First-principles data

PET-OMat-S (machine-learned potential) predicts that cubic sodium sulphide (biaxially strained by +1.6% in the (001) plane, cell otherwise fixed) (remark: without LO-TO splitting) has a highest-frequency Γ mode without LO–TO splitting of 177 cm⁻¹.
DFT (PBEsol) gives ZrSiC2 (R3m, rhombohedral) (+0.8% uniaxial deformation along [0001]) a hole conductivity effective mass (directional harmonic mean) of 0.773 m_e, a strain energy of 0.799 meV atom⁻¹ and a uniaxial stress (tension positive) of 2.494 GPa.
DFT (r2SCAN) predicts that CuNa2F4 (P21/c, monoclinic) (remark: doubtful) has a c-axis length of 5.568 Å. Measurements on it find c = 5.612 Å (single crystal, single-crystal X-ray diffraction, on the paper's own axes).
PBE0 gives Mg2SSe (P3m1, trigonal) a computed energy band gap of 4.57 eV.
revPBE predicts that MnCo (R-3m, rhombohedral) (+1.2% shear deformation between [11-20] and [0001]) has a total magnetic moment per atom of 0.47 μB/atom.
DFT (r2SCAN) gives tetragonal scheelite BiVO4 (I41/a) a total magnetic moment per atom of 0.00 μB/atom.
DFT (PBE) gives MgHf2Nb (Pmm2) a lowest zone-center optical phonon frequency (negative if imaginary) of 30.23 cm⁻¹.
MACE-MPA-0 (machine-learned potential) predicts that HgZn4S5 (I-4m2, tetragonal) has an elastic constant C44 of 39.37 GPa, a Poisson's ratio (Hill) of 0.320, a polycrystalline P-wave velocity of 4.595 km/s, a polycrystalline transverse sound velocity of 2.366 km/s and a Debye temperature Θ_D from the average sound velocity of 283.9 K.
DFT (PBE) predicts that Al2PAs (R3m, rhombohedral) (biaxial ε_∥ = +1.2%, (0001) plane) has a volume of 22.6 Å³ per atom.
DFT (PBEsol) predicts that Cu3Ca2Ba2HgO8 (P4/mmm, tetragonal) has an a of 3.841 Å, a c-axis length of 15.96 Å, a mass density of 6.164 g/cm³ and an average nearest-neighbor distance of 2.102 Å. In the lab, it shows a = 3.85, c = 15.816 Å (HBCCO-1223, 298 K, partly Tl-substituted, excess oxygen, neutron diffraction).
SCAN gives PtNiSi2 (Pmn21) (-2.4% biaxial strain in the (001) plane) an electronic DOS in a window of about ±0.2 eV centered on the Fermi energy of 0.302 states/eV per atom.
DFT (PBE) predicts that L10 PtZn (P4/mmm) (remark: doubtful) has a c-axis length of 3.514 Å. In experiments on PtZn (P4/mmm), a = 2.864, c = 3.51 Å (diffraction).
rVV10 gives Ru2Rh (C2/c) (-2.4% uniaxial strain along [001]) an electronic DOS in a window of about ±0.2 eV centered on the Fermi energy of 0.883 states/eV per atom.
DFT (PBEsol) gives Be4TeO7 (F-43m, cubic) a static dielectric constant ε_0 of 7.4.
DFT (PBE) predicts that AgCu2In (F-43m) has a ΔH_f of 0.08 eV/atom.
DFT-LDA predicts that pyrochlore bismuth ruthenate (biaxial ε_∥ = -1.5%, (110) plane) has a volume of 11.6 Å³ per atom.
TPSS predicts that rock-salt europium(II) sulfide (-0.8% uniaxial deformation along [111]) has a computed energy band gap of 0.00 eV. Experiment gives unstrained EuS (Fm-3m) a band gap of 1.65 eV.
SevenNet-l3i5 (machine-learned potential) predicts that AgTa4 (I4/mmm, tetragonal) (remark: doubtful: it relaxed to a cell whose proportions differ from the given one's by over 8%; without LO-TO splitting) has a highest-frequency Γ mode without LO–TO splitting of 175 cm⁻¹.
rev-vdW-DF2 gives Pd3Bi2AlI2 (I-4m2) (at 1.5 GPa) an electronic DOS in a window of about ±0.2 eV centered on the Fermi energy of 0.357 states/eV per atom.
PBE+U gives K3SbFe2O6 (C2/m, monoclinic) a maximum site-projected spin moment of 3.750 μ_B.
DFT (PBE) gives ReO3-type tungsten(VI) oxide (biaxial ε_∥ = -1%, (001) plane) (remark: without LO-TO splitting) a highest-frequency Γ mode without LO–TO splitting of 606 cm⁻¹.
hybrid DFT (HSE06) gives AlTlPAs (P3m1, trigonal) (using the InAlPAs cell parameters) a computed lowest direct bandgap of 0.508 eV.
PET-MAD-S 1.6 (machine-learned potential) predicts that Bi2Se (P-3m1) (+3% biaxial strain in the (10-10) plane) has a volume of 32.9 Å³ per atom.
PBE+D3 gives Bi2ZnSr2 (Ibam, orthorhombic) (+1.2% uniaxial deformation along [001]) (remark: doubtful) an electronic DOS in a window of about ±0.2 eV centered on the Fermi energy of 0.101 states/eV per atom.
rev-vdW-DF2 predicts that CrSSe (P3m1) (-0.5% biaxial strain in the (0001) plane) has a total magnetic moment per atom of 0.71 μB/atom.
DFT (PBE) gives SnMg2GeO6 (R3, rhombohedral) (+1% uniaxial deformation along [11-20]) an a of 5.176 Å, a c-axis length of 14.01 Å, a mass density of 5.116 g/cm³, an average nearest-neighbor distance of 1.979 Å, a smallest first-neighbour distance of germanium of 1.901 Å and a longest Ge–neighbour distance in the first coordination sphere of 2.006 Å.
PBE+U predicts that V5La3SiO14 (P1, triclinic) has a volume of 13.6 Å³ per atom.
DFT-LDA gives CoRu2Ni (P3m1) a volume of 11.8 Å³ per atom.
DFT (PBE) predicts that copper peroxide (CuO2) (Fd-3m, cubic) (biaxial ε_∥ = +1%, (001) plane) has a volume of 11.9 Å³ per atom. Experimentally, unstrained CuO2 (Fmmm) has a volume of 18.93 Å³/atom (diffraction).
DFT (PBE) gives Ta3Ti3C4Si2 (P3m1, trigonal) a volume of 12.6 Å³ per atom.
HSE06@PBE predicts that SiGe (I-4m2, tetragonal) (+2% uniaxial deformation along [110]) has a computed energy band gap of 0.90 eV. In experiments on Si0.5Ge0.5 (alloy, amorphous), the optical gap is 1.45 eV (film, hydrogenated a-Si,Ge:H, about 50 at.% Ge, glow discharge, Tauc plot).
HSE06@PBE predicts that SnSiO4 (P2, monoclinic) (-1% uniaxial deformation along [010]) has a computed lowest direct bandgap of 4.035 eV.